formula & space group & functional & result & observed \\
\hline
MgSb2 & Immm, #71 & r2SCAN+rVV10 & resistivity times mean free path along worst axis 19.5 ×10⁻¹⁶ Ω m² & - \\
platinum ditelluride & P63mc, #186 & r2SCAN+rVV10 & volume 26.4 Å³/atom & PtTe2 (P-3m1): volume 24.43 Å³/atom (diffraction) \\